Computed values

We ran DFT-PBE on white tin (Sn) (at 6 GPa) and found that its resistivity times mean free path, ρλ (in the basal plane) is 7.641 10⁻¹⁶ Ω m² and its resistivity times mean free path, ρλ (along c) is 8.895 10⁻¹⁶ Ω m².

We ran MACE-MPA-0 (machine-learned potential) on RuIrGeV (space group P4mm, No. 99) (remark: without LO-TO splitting) and found that its highest zone-center phonon frequency is 212 cm-1.

We ran DFT-r2SCAN on TaMoN (space group P3m1, No. 156) (cell parameters taken from HfMoN) and found that its resistivity times mean free path, ρλ (in the basal plane) is 7.829 10⁻¹⁶ Ω m² and its resistivity times mean free path, ρλ (along c) is 6.567 10⁻¹⁶ Ω m².

We ran HSE06@PBE on B1 BaSe (+0.5% (001) biaxial strain) and found that its calculated band gap is 2.71 eV. Experiment gives unstrained BaSe (Fm-3m) a band gap of 3.58 eV.

When TaGeSi (space group P4/nmm, No. 129) is calculated with DFT-PBEsol, the phonon-limited resistivity at 300 K is 10.4 μΩ cm. In experiments on TaGeSi (P6222), the resistivity is 60 μΩ cm (298 K).

We ran DFT-PBEsol on Ge2Si (space group I41/amd, No. 141) (+3% (001) biaxial strain) (remark: doubtful: the gap is so narrow that the bands may be crossed or inverted) and found that its calculated band gap is 0.13 eV.

When CsCl-type LiPb is calculated with DFT-PBEsol, the density of states within about 0.2 eV of the Fermi level is 0.339 states/eV per atom, the mean Fermi velocity is 14.19 10⁵ m/s, the shear modulus (Hill average) is 14.80 GPa, the Young's modulus (Hill average) is 39.08 GPa, the elastic constant C11 is 51.97 GPa and the elastic constant C12 is 28.46 GPa.

When TiWN (space group P4/nmm) is calculated with DFT-PBEsol, the lowest optical phonon at the zone centre (negative if imaginary) is 57.68 cm⁻¹.